We ran HSE06 on CdSe (R3m) and found that its calculated smallest direct gap is 1.540 eV. In the lab, CdSe (P63mc) shows a band gap of 1.74 eV (300 K).
We ran vdW-DF3-opt2 on Ba2SrGa2 (P-3m1) and found that its volume is 37.0 Å³ per atom.
When Mg3O4Zn (Pm-3m) (uniaxially strained by -3% along [111]) is calculated with WC, the energy relative to the unstrained cell is 8.260 meV/atom and the uniaxial stress, positive in tension is -9.185 GPa.
We ran r²SCAN on AgAl2Ni (Fm-3m) and found that its density is 6.623 g/cm³, its mean distance to the nearest neighbour is 2.619 Å, its lattice constant a is 6.047 Å and its mean distance from the Ag site to its 8 nearest neighbours is 2.619 Å.
When GeS6TiZr (P3m1) is calculated with rVV10, the bulk modulus is 41 GPa.
When AsIRa2 (R-3m) (uniaxially strained by -3% along [11-20]) is calculated with rev-vdW-DF2, the energy relative to the unstrained cell is 3.917 meV/atom and the uniaxial stress, positive in tension is -0.910 GPa.
When α-quartz GeO2 (P3121) is calculated with HSE06, the lowest optical phonon at the zone centre (negative if imaginary) is 117.5 cm⁻¹.
We ran PBEsol on CaCd2Te5Zn2 (R3m) (uniaxially strained by -0.75% along [0001]) and found that its calculated smallest direct gap is 0.697 eV.
We ran PBEsol on PbS2 (Pnnm) (remark: without LO-TO splitting) and found that its top optical phonon is 486 cm⁻¹.
When LuN6Y5 (C2/m) is calculated with HISS, the calculated band gap is 1.59 eV.
We ran r²SCAN on Br4Cl2CsLiSn (C2) and found that its volume is 36.0 Å³ per atom.
When RbAgC2 (P4/mmm) is calculated with optB86b-vdW, the energy of formation is 0.35 eV per atom.
We ran r²SCAN on KNbO3 (R-3) and found that its density is 3.933 g/cm³, its mean distance to the nearest neighbour is 2.056 Å, its lattice constant a is 5.456 Å, its lattice constant c is 17.69 Å and its mean distance from the K site to its 6 nearest neighbours is 2.719 Å. When KNbO3 (orthorhombic, Amm2) is measured, the density is 4.617 g/cm³.
We ran AM05 on Co5Cr (P4/mmm) and found that its density of states within about 0.2 eV of the Fermi level is 1.333 states/eV per atom, its spin polarisation near the Fermi level is -44.62 % and its largest spin moment on one atom is 1.653 μB.
We ran PBEsol on InB4P3As2 (Imm2) and found that its calculated band gap is 0.00 eV.
We ran HISS on Cr3Si-type Mo3Sn (biaxial ε∥ = -3%, (001) plane) and found that its density of states within about 0.2 eV of the Fermi level is 0.437 states/eV per atom, its energy relative to the unstrained cell is 53.38 meV/atom and its mean in-plane stress, positive in tension is -18.36 GPa.
When double perovskite Ca2LaO6Ta is calculated with r²SCAN+D3(BJ)-ATM, the calculated smallest direct gap is 4.647 eV.
We ran PET-OMat-S (machine-learned potential) on Cs3Na3P2 (R-3m) and found that its shear modulus (Hill average) is 2.96 GPa, its Young's modulus (Hill average) is 8.16 GPa, its elastic constant C11 is 15.94 GPa, its elastic constant C12 is 7.36 GPa, its elastic constant C13 is 8.35 GPa and its elastic constant C33 is 23.32 GPa.
We ran MACE-MPA-0 (machine-learned potential) on IrNi (Pmmn) and found that its lowest optical phonon at the zone centre (negative if imaginary) is 122.6 cm⁻¹.
When Co4Cu2Ni3Pt3 (I4/mmm) is calculated with PET-OMat-S (machine-learned potential), the volume is 12.3 Å³ per atom.
When AgCuGa2S2Se2 (P1) is calculated with MACE-MPA-0 (machine-learned potential), the volume is 22.4 Å³ per atom.
We ran r²SCAN+SOC on Au3CaCu2 (P6/mmm) (constrained to the CaCu2Zn3 lattice) and found that its calculated band gap is 0.00 eV.
We ran r²SCAN on Sb2Se3 (P21/m) (remark: without LO-TO splitting) and found that its top optical phonon is 223 cm⁻¹. As measured, Sb2Se3 (orthorhombic Pbnm, Pnma) has a highest zone-centre phonon of 213.3 cm⁻¹ (single crystal, Raman spectroscopy).
We ran HSE06 on GeMo6Si (Pm-3) and found that its volume is 14.6 Å³ per atom.